Computed values

Crystal; Space group; System; measured; Functional; Remark; Result
monoclinic Mg2NbO3; No. 12; -; -; DFT (PBEsol); doubtful: it relaxed to a cell whose proportions differ from the given one's by over 8%; density of states within about 0.4 eV of the Fermi level 0.333 states/eV per atom
MnAuCu; I4mm; -; -; rSCAN; -; "density of states within about 0.2 eV of the Fermi level 0.261 states/eV per atom; mean Fermi velocity 8.828 10⁵ m/s; spin polarisation near the Fermi level 6.80 %; largest spin moment on one atom 3.850 μB"
monoclinic C5H5FIN; No. 11; -; -; rVV10; doubtful; mean electron effective mass 2.02 m_e
güggenite (MgCu2O3); -; -; volume 9.94 Å³/atom (diffraction); r2SCAN meta-GGA; -; volume 9.9 Å³/atom
tetragonal CaYFe2O5; No. 123; -; -; HSE06 hybrid DFT; -; volume 12.1 Å³/atom
cubic Ta; No. 229; -; volume 18.01 Å³/atom (diffraction); HSE06 hybrid DFT; -; volume 18.1 Å³/atom
triclinic C14H14I2N2OZn; No. 2; -; -; HSE06+D3; -; volume 12.6 Å³/atom
C4H4GaI3N2; P-1; -0.8% biaxial strain in the (001) plane; -; HSE06+D3(BJ); -; mean electron effective mass 5.72 m_e
orthorhombic BaCr2O5; No. 59; -; -; HSEsol; -; net magnetic moment 0.00 μB/atom
tetragonal Li3PSe4; No. 121; -; -; vdW-DF3-opt1; -; volume 22.5 Å³/atom
CsBaP; F-43m; -; -; DFT-LDA; -; "hole mass (harmonic mean over directions) 0.791 m_e; shear modulus (Hill average) 6.33 GPa; Young's modulus (Hill average) 17.52 GPa; elastic constant C11 43.12 GPa; elastic constant C12 15.83 GPa"
orthorhombic CoNi7B4; No. 38; +2% uniaxial strain along [001]; -; DFT (PBEsol); -; net magnetic moment 0.04 μB/atom